DFT results

AM05 run on CsCl-type AuLu finished: cell volume per atom = 20.8 Å3/atom; vs lab value: volume = 21.35 Å³/atom (diffraction)
vdW-DF-C09 run on HfSiC2 (P-4m2), +1.5% biaxial strain in the (001) plane, other dimensions held finished: total energy per atom referenced to zero strain = 6.976 meV per atom, average in-plane normal stress (+ tensile, − compressive) = 5.418 GPa
optB88-vdW run on NiAs-type PtSn (P63/mmc), -3.6% biaxial strain in the (0001) plane finished: N(E) within ~0.2 eV of E_F = 0.501 states/eV per atom, average Fermi velocity = 7.268 10⁵ m/s, total energy per atom referenced to zero strain = 39.85 meV per atom, average in-plane normal stress (+ tensile, − compressive) = -7.856 GPa
GGA-PBEsol run on half-Heusler TiCoSb (F-43m), +2.4% biaxial strain in the (001) plane finished: D_calc = 7.460 g/cm^3, mean distance to the closest neighbouring atom = 2.548 Å, shortest bond length from Co to its first coordination sphere = 2.548 Å, first-shell Co bond distance (max.) = 2.548 Å, perpendicular strain ε_⊥ along the (001) normal = -1.428 %
GGA-PBE run on intermetallic W3Ni (Pm-3m) finished: cell volume per atom = 14.9 Å3/atom
rSCAN run on NaCl-type NaBr, at 2 GPa finished: cell volume per atom = 24.4 Å3/atom; vs lab value: NaBr (Fm-3m) at ambient pressure: volume = 26.64 Å³/atom (diffraction)
GGA-PBEsol run on CuAu-ordered Ga2PAs (P-4m2), -3% biaxial strain in the (001) plane, other dimensions held finished: total energy per atom referenced to zero strain = 24.36 meV per atom, average in-plane normal stress (+ tensile, − compressive) = -6.137 GPa
r²SCAN run on VNbCN (Pmm2), on the lattice of TaNbCN finished: mean distance to the closest neighbouring atom = 2.239 Å, average V-site bond length (6 nearest neighbors) = 2.232 Å